Simulation summary

compound  symmetry  system  functional  remark  calculated direct gap E_g,dir [eV]  observed
yttrium niobate(0 0 1) surface  No. 13  10.5 Å film  HSE06@PBE  -  5.625  bulk YNbO4 (C2/c): band gap = 4.4 eV (transmittance)
hafnium titanium cobalt antimonide HfTiCo2Sb2  No. 160  (11-20) surface, 4.2 Å film  PBEsol  doubtful: the gap is so narrow that the bands may be crossed or inverted  0.208  -
ordered In0.5Ga0.5Sb(11-20) surface  No. 156  8.9 Å film  HSE06  -  1.741  bulk In0.5Ga0.5Sb (alloy, F-43m): band gap = 0.34 eV
sodium platinum hydride Na2PtH6  No. 225  (1 1 0) surface, 10.2 Å film  r²SCAN  -  4.108  -
W2SSe2Te  Cm  sheet, 2 layers  HSE06@PBE  -  1.210  -
rock-salt barium telluride(1 1 0) surface  -  7.5 Å film  HSE06@PBE  -  1.643  -
gallium aluminum nitride Ga2AlN3  No. 44  (0 1 0) surface, 14.2 Å film  PBEsol  -  2.216  Ga2AlN3 (alloy, P63mc): band gap = 4.09 eV (film, photoluminescence peak)
ordered W0.5Mo0.5Te2  No. 8  atomically thin sheet, 2 layers  HSE06@PBE  -  1.527  -
2H-tin disulfide  -  -  TPSS  -  1.869  smallest direct gap = 2.88 eV (CdI2 type (C6), direct transition, optical absorption)
ordered MgSe0.4Te0.6(1 0 0) surface  No. 12  4.6 Å film  rSCAN  -  2.158  -
GaAlN2  P3m1  (11-20) surface, 6.3 Å film  HSE06@PBE  -  3.552  -
WMoS3Se  No. 8  atomically thin sheet, 2 layers  LDA  -  1.404  -
α-Ga2O3  R-3c  (0001) surface, 6.7 Å film  PBE0@PBE  -  5.699  bulk Ga2O3 (α (corundum), R-3c): smallest direct gap = 5.3 eV
zinc-blende Si0.5Ge0.5  -  -  LDA  -  1.462  -
wurtzite aluminum nitride(10-10) surface  No. 186  8.1 Å film  HSE06@PBE  -  3.848  bulk AlN (adamantine, P63mc): band gap = 6.2 eV (300 K)
ordered WS1.5Se0.5  No. 31  atomically thin sheet, 2 layers  PBE+D3(BJ)  -  1.395  -